First-principles data

rhombohedral PdNiO₂ [R3̄m, rhombohedral] (-1% (0001) biaxial strain) was studied in DFT (LDA), where its density of states N(E) averaged over approximately EF ± 0.2 eV equals 0.597 states/eV per atom, its average vF equals 3.197 10⁵ m/s, its strain energy Es equals 2.430 meV atom⁻¹ and its average in-plane stress (tensile positive) equals -3.570 GPa. Within LDA (VWN), tetragonal YAu₂Si₂ [I4/mmm, tetragonal] (in the YFe₂Si₂ lattice) is found to have a density of states N(E) averaged over approximately EF ± 0.2 eV of 0.217 states/eV per atom. Within MS-PBEl, orthorhombic Au₃Zn [Cmmm, orthorhombic] is found to have a density of states N(E) averaged over approximately EF ± 0.2 eV of 0.291 states/eV per atom and an average vF of 9.351 10⁵ m/s. Within DFT-r2SCAN, rhombohedral MgFeF₆ [R3̄, rhombohedral] (biaxially strained by +2.4% in the (0001) plane, cell otherwise fixed) (remark: doubtful: two programs disagree under PBEsol) is found to have a density of states N(E) averaged over approximately EF ± 0.2 eV of 0.575 states/eV per atom, a spin polarization ratio near the Fermi energy of 100 % and a largest on-site spin moment of 3.393 μ_B. Pd5SnP [P4/mmm] was studied in DFT-PBEsol, where its density of states N(E) averaged over approximately EF ± 0.2 eV equals 0.445 states/eV per atom. Within TM, trigonal Cu₂Al₃ [P3̄m1, trigonal] (+2% axial strain in the [112̄0] direction) is found to have a density of states N(E) averaged over approximately EF ± 0.2 eV of 0.247 states/eV per atom, a strain energy Es of 1.762 meV atom⁻¹ and a uniaxial stress (tension positive) of 2.515 GPa. Within WC, NiP2 [Pnnm] is found to have a density of states N(E) averaged over approximately EF ± 0.2 eV of 0.257 states/eV per atom. Within DFT-HSE06, ZrVPb [I4/mmm] is found to have a density of states N(E) averaged over approximately EF ± 0.2 eV of 0.443 states/eV per atom, a polycrystalline shear modulus in the Voigt-Reuss-Hill approximation of 49.74 GPa, a Young's modulus E in the Hill approximation of 132.3 GPa, an elastic constant C11 of 147.6 GPa, an elastic constant C12 of 120.1 GPa and an elastic constant C13 of 111.0 GPa. Within SCAN, tetragonal TaAu [P4/nmm, tetragonal] (+1.2% axial strain in the [100] direction) is found to have a density of states N(E) averaged over approximately EF ± 0.2 eV of 0.713 states/eV per atom and an average vF of 5.491 10⁵ m/s. Within HSE12s, trigonal Cu₂HfAs₂ [P3̄m1, trigonal] is found to have a density of states N(E) averaged over approximately EF ± 0.2 eV of 0.096 states/eV per atom. cubic TiF₃ was studied in DFT-PBEsol, where its density of states N(E) averaged over approximately EF ± 0.2 eV equals 0.539 states/eV per atom, its average vF equals 2.654 10⁵ m/s, its spin polarization ratio near the Fermi energy equals 99.03 % and its largest on-site spin moment equals 0.771 μ_B. In experiments on unstrained CoPt3 (Pm-3m), the ordered moment is 1.64 μB (for Co, polarized neutron diffraction). Within HSE12s, monoclinic CoPt₃ [C2/m, monoclinic] (+3.6% (001) biaxial strain) is found to have a density of states N(E) averaged over approximately EF ± 0.2 eV of 0.418 states/eV per atom, a spin polarization ratio near the Fermi energy of -31.12 %, a largest on-site spin moment of 2.652 μ_B, a strain energy Es of 34.79 meV atom⁻¹ and an average in-plane stress (tensile positive) of 9.893 GPa. hexagonal CoAl₃ [P6₃/mmc, hexagonal] was studied in DFT-PBEsol, where its density of states N(E) averaged over approximately EF ± 0.2 eV equals 0.203 states/eV per atom, its polycrystalline shear modulus in the Voigt-Reuss-Hill approximation equals 69.41 GPa, its Young's modulus E in the Hill approximation equals 178.0 GPa, its elastic constant C11 equals 240.2 GPa, its elastic constant C12 equals 138.6 GPa and its elastic constant C13 equals 42.38 GPa. NbTi2RuN4 [P3m1] (on the lattice of NbMo2RuN4) was studied in DFT-r2SCAN, where its density of states N(E) averaged over approximately EF ± 0.2 eV equals 0.604 states/eV per atom. Within DFT-PBEsol, monoclinic In₃AlN₂SbP [Cm, monoclinic] is found to have a density of states N(E) averaged over approximately EF ± 0.2 eV of 0.130 states/eV per atom. hexagonal Hf₄AsC₂S [P6̄m2, hexagonal] was studied in WC, where its density of states N(E) averaged over approximately EF ± 0.2 eV equals 0.332 states/eV per atom. trigonal Hf₂VSSe₅ [P3m1, trigonal] (in the Hf₂SnSSe₅ lattice) was studied in rVV10, where its density of states N(E) averaged over approximately EF ± 0.2 eV equals 0.404 states/eV per atom, its spin polarization ratio near the Fermi energy equals 76.83 % and its largest on-site spin moment equals 1.412 μ_B. Ta5Rh [P4/mmm] was studied in optB86b-vdW, where its density of states N(E) averaged over approximately EF ± 0.2 eV equals 0.822 states/eV per atom. hexagonal CaAuB [P6̄m2, hexagonal] was studied in LDA (VWN), where its density of states N(E) averaged over approximately EF ± 0.2 eV equals 0.634 states/eV per atom. SnPtS2Te2 [P3m1] (+2% biaxial strain in the (0001) plane) was studied in DFT (LDA), where its density of states N(E) averaged over approximately EF ± 0.2 eV equals 0.328 states/eV per atom. Within DFT-r2SCAN, Sr2IrRuFe2Pb4 [C222] is found to have a density of states N(E) averaged over approximately EF ± 0.2 eV of 0.491 states/eV per atom, a spin polarization ratio near the Fermi energy of 9.16 % and a largest on-site spin moment of 3.118 μ_B. Within DFT (LDA), tetragonal Nb₃In [P4/mmm, tetragonal] (remark: doubtful) is found to have a density of states N(E) averaged over approximately EF ± 0.2 eV of 0.662 states/eV per atom and an average vF of 2.999 10⁵ m/s. orthorhombic Zr₃C [Immm, orthorhombic] was studied in MS1, where its density of states N(E) averaged over approximately EF ± 0.2 eV equals 0.845 states/eV per atom and its average vF equals 2.885 10⁵ m/s. hexagonal NbSnS₂Se₂ [P6̄m2, hexagonal] (pressure: 1 GPa) was studied in rVV10, where its density of states N(E) averaged over approximately EF ± 0.2 eV equals 0.621 states/eV per atom.